r²SCAN+rVV10 predicts that LaSiTe3 [R-3] has a cell volume per atom of 36.0 Å3/atom.
r2SCAN gives C3 Nb2 W1 [P63/mcm, No. 193] a cell volume per atom of 11.4 Å3/atom.
r²SCAN+U predicts that Li4Ti3O8 [C2] has a cell volume per atom of 9.4 Å3/atom.
PBE predicts that Ca1 O6 Ta2 [C2/m, No. 12] has a cell volume per atom of 14.2 Å3/atom. In the lab, Ca1 O6 Ta2 (Pnma) shows a volume of 12.41 Å³/atom (diffraction).
r²SCAN+rVV10 predicts that Pd1 Sr1 Tl2 [Cmcm, No. 63] has a cell volume per atom of 25.2 Å3/atom. Experimentally, it has a volume of 25.20 Å³/atom (273 K, diffraction).
r²SCAN+rVV10 predicts that Ca2 P3 Y2 [R-3m, No. 166] has a cell volume per atom of 27.4 Å3/atom.
r2SCAN gives H5 La1 Pt1 [Pmc21, No. 26] a cell volume per atom of 10.5 Å3/atom.
r²SCAN+rVV10 gives F2 Ge1 [P41212, No. 92] a cell volume per atom of 15.6 Å3/atom. In the lab, F2 Ge1 (P212121) shows a volume of 16.73 Å³/atom (diffraction).
r²SCAN+rVV10 predicts that Au1 S1 Tl1 [Pmma, No. 51] has a cell volume per atom of 25.8 Å3/atom.
r²SCAN+rVV10 predicts that F8 Sn1 Ti1 [P2, No. 3] has a cell volume per atom of 13.2 Å3/atom.
r²SCAN+U gives CuMnCrO6 [P-1] a cell volume per atom of 11.7 Å3/atom.
r2SCAN gives RbPdAuCl4 [P-1] a cell volume per atom of 28.2 Å3/atom.